## TaIr (P4/nmm, tetragonal)
PBEsol results
remark: without LO-TO splitting
highest Γ-point phonon frequency: 174 cm⁻¹

## Ge5Sn (Cmmm, orthorhombic)
AM05 results
D(E) averaged from about 0.2 eV below to about 0.2 eV above EF: 0.444 states/eV per atom

## La2LuAg (I4/mmm, tetragonal)
MACE-MPA-0 (machine-learned potential) results
Voigt–Reuss–Hill shear modulus: 19.70 GPa
VRH-averaged elastic modulus E: 49.23 GPa
C11: 63.01 GPa
C12: 22.72 GPa
C13: 23.44 GPa
C33: 38.03 GPa

## D022 VPt3 (I4/mmm)
PBEsol results
ρ_calc: 18.35 g/cc
mean nearest-neighbour distance: 2.715 Å
a: 3.840 Å
c-axis lattice parameter: 7.810 Å
average of the 12 shortest interatomic distances from the Pt site: 2.731 Å
measured: a = 3.846, c = 7.796 Å

## Ta7Li6 (R-3m, rhombohedral), cell parameters taken from Ta7Cu6
PBEsol results
D(E) averaged from about 0.4 eV below to about 0.4 eV above EF: 0.817 states/eV per atom

## Na2ThSb2 (P-3m1), +0.75% shear strain between [1-100] and [11-20]
HSE06 results
remark: doubtful: the k-points may have missed a band edge, or a crossing of bands
theoretical minimum direct energy gap: 1.603 eV

## C5H5BO4 (P2_1/c, monoclinic)
r²SCAN+D3(BJ)-ATM results
remark: doubtful
electron band mass: 5.99 mₑ

## Cr3W6Re2 (C2/m, monoclinic)
HSE06 results
heat of formation: 0.37 eV/atom